moganite (SiO$_{2}$), +1% uniaxial deformation along [001] by r2SCAN -> lattice constant a 13.84 Å, lattice constant b 4.858 Å, lattice constant c 8.811 Å, density 2.607 g/cm³, mean distance to the nearest neighbour 1.612 Å, shortest distance from Si to its first shell of neighbours 1.611 Å [measured: unstrained SiO2 (α): density = 2.6 g/cm³]
cubic LuH$_{2}$ by PET-OMAD-S (machine-learned potential) (remark: without LO-TO splitting) -> top optical phonon 1189 cm⁻¹ [measured: highest zone-centre phonon = 1200 cm⁻¹ (powder, Raman spectroscopy)]
orthorhombic ScZrCo$_{2}$In (space group Cmmm, no. 65), under 5 GPa by LDA -> change in volume -3.279 %
InGaSe$_{2}$, nanosheet, under an in-plane biaxial strain of -0.75% by r2SCAN -> hole mass (harmonic mean over directions) 3.622 m_e, energy relative to the unstrained cell 1.132 meV/atom, mean in-plane stress, positive in tension -0.654 N/m
LuSi2 (space group P6/mmm), +1.5% biaxial strain in the (0001) plane, other dimensions held by MACE-MPA-0 (machine-learned potential) (remark: without LO-TO splitting) -> top optical phonon 394 cm⁻¹
wurtzite AlP by RPBE+D3 -> volume 20.6 Å³ per atom
beta-BeO, biaxial ε$_{∥}$ = +1%, (001) plane by HSE06@PBE -> calculated band gap 8.92 eV [measured: unstrained BeO (P63mc): band gap = 10.6 eV]
monoclinic InGa$_{2}$P$_{3}$ (space group Cm, no. 8), uniaxial ε_[100] = +2.25%, ε$_{⊥}$ = 0 by HSE06@PBE -> calculated smallest direct gap 1.799 eV
rutile GeO$_{2}$ (space group P4$_{2}$/mnm, no. 136), under 16 GPa by LDA -> static permittivity 11.5 [measured: GeO2 (P42/mnm) at ambient pressure: static permittivity = 14.5 (single crystal, in the basal plane, infrared reflectance)]
K2MnF4 (space group I4/mmm), +1.5% uniaxial strain along [110], other dimensions held by r2SCAN -> largest spin moment on one atom 4.474 μB [measured: unstrained K2MnF4 (K2NiF4 type, I4/mmm): ordered moment = 4.54 μB (single crystal, for Mn, 4.2 K, neutron scattering)]
CuSnO$_{2}$, nanosheet, under an in-plane biaxial strain of -1.5% by PET-MAD-S 1.6 (machine-learned potential) -> energy relative to the unstrained cell 5.968 meV/atom, mean in-plane stress, positive in tension -1.821 N/m
hexagonal CdZn (space group P$\bar{6}$m2, no. 187) by PBE -> lattice constant a 2.913 Å, lattice constant c 5.248 Å, density 7.652 g/cm³, mean distance to the nearest neighbour 2.913 Å
Cs$_{2}$AgSbBr$_{6}$ double perovskite by r2SCAN -> hole mass (harmonic mean over directions) 0.356 m_e
trigonal PtCuSn$_{2}$ (space group P$\bar{3}$m1, no. 164), biaxial ε$_{∥}$ = -1%, (0001) plane by WC -> calculated band gap 0.00 eV
tetragonal CdVO$_{3}$ (space group P4mm, no. 99) by MACE-MPA-0 (machine-learned potential) (remark: without LO-TO splitting) -> top optical phonon 766 cm⁻¹
Hf2TaTiO8 (space group Pm) by PBEsol -> mean distance from the Ta site to its 7 nearest neighbours 2.070 Å
SrScIr4 (space group F-43m), +4.5% biaxial strain in the (001) plane by PBEsol -> density 13.85 g/cm³, mean distance to the nearest neighbour 2.720 Å, shortest distance from Sr to its first shell of neighbours 3.114 Å, longest distance from Sr to its first shell of neighbours 3.282 Å, strain normal to the (001) plane -5.750 %
tetragonal Li$_{4}$NH (space group I4$_{1}$/a, no. 88), biaxial ε$_{∥}$ = +2%, (100) plane by PBE -> mean electron mass 0.48 electron masses
hexagonal InGa$_{2}$N$_{3}$ (space group P6$_{3}$mc, no. 186), +3% uniaxial deformation along [11$\bar{2}$0] by GLLB-SC -> calculated band gap 1.26 eV
rhombohedral Hg$_{2}$AsF (space group R3m, no. 160) by SevenNet-0 (machine-learned potential) (remark: doubtful: it relaxed to a cell whose proportions differ from the given one's by over 8%) -> volume 22.5 Å³ per atom
rhombohedral InAlSb$_{2}$ (space group R3m, no. 160), under 0.5 GPa by HSE06@PBE -> calculated smallest direct gap 0.857 eV
IrPt2Ni5Si8 (space group Pm), -2.4% biaxial strain in the (001) plane by PBEsol -> density of states within about 0.4 eV of the Fermi level 0.259 states/eV per atom, energy relative to the unstrained cell 18.21 meV/atom, mean in-plane stress, positive in tension -9.707 GPa
trigonal WSn$_{3}$Se$_{3}$Te$_{5}$ (space group P3m1, no. 156) by rev-vdW-DF2 -> volume 27.3 Å³ per atom
hexagonal BaS (space group P6$_{3}$/mmc, no. 194), atoms initially in the NiAs-type arrangement by r2SCAN -> energy of formation -2.34 eV per atom [measured: BaS (Fm-3m): formation enthalpy = -464 kJ/mol (298 K)]